[rVV10] PdSSe [Pca21], -1.5% (001) biaxial strain: lattice constant a = 7.476 Å, lattice constant b = 5.765 Å, lattice constant c = 5.798 Å, density = 5.780 g/cm³, mean distance to the nearest neighbour = 2.311 Å, shortest distance from Pd to its first shell of neighbours = 2.371 Å
[PET-MAD-S 1.6 (machine-learned potential)] InN8ScY6 [C2/m], uniaxial strain ε = -1.2% along [001]: volume = 13.9 Å³ per atom
[PBEsol] NbO8TiV2 [Pm], uniaxial strain ε = +3% along [001]: volume = 16.5 Å³ per atom
[PBEsol] ClInNaP [P2/m], pressurized to 3 GPa: density = 3.997 g/cm³, mean distance to the nearest neighbour = 2.607 Å, mean distance from the Na site to its first shell of neighbours = 2.741 Å
[LDA] Pb2SSe [R-3m]: lowest optical phonon at the zone centre (negative if imaginary) = 33.24 cm⁻¹
[r²SCAN+rVV10] tantala (Ta2O5) [Cmmm]: calculated smallest direct gap = 3.228 eV; vs expt.: Ta2O5 (Amm2): band gap 4.0 eV (powder, diffuse reflectance)
[PBEsol] GaGeSbSe4 [I-4m2]: density of states within about 0.2 eV of the Fermi level = 0.298 states/eV per atom
[rev-vdW-DF2] BiGe2S5Sb [P3m1]: electron effective mass = 0.23 electron masses
[vdW-DF2] orthorhombic tin(II) sulfide [Pnma]: bulk modulus = 21 GPa; vs expt.: bulk modulus 36.6 GPa (synchrotron powder XRD under pressure)
[PBE+D3(BJ)] nevskite (BiSe) [P-3m1], +1% biaxial strain in the (0001) plane: energy relative to the unstrained cell = 1.357 meV/atom, mean in-plane stress, positive in tension = 0.755 GPa
[MACE-MPA-0 (machine-learned potential)] CuFeO7P2 [C2]: volume = 11.5 Å³ per atom
[PBE] MgNiO2 [C2/m], -0.75% (001) biaxial strain (remark: doubtful): lattice constant a = 15.38 Å, lattice constant b = 2.971 Å, lattice constant c = 5.165 Å, density = 5.134 g/cm³, mean distance to the nearest neighbour = 2.092 Å, shortest distance from Mg to its first shell of neighbours = 2.090 Å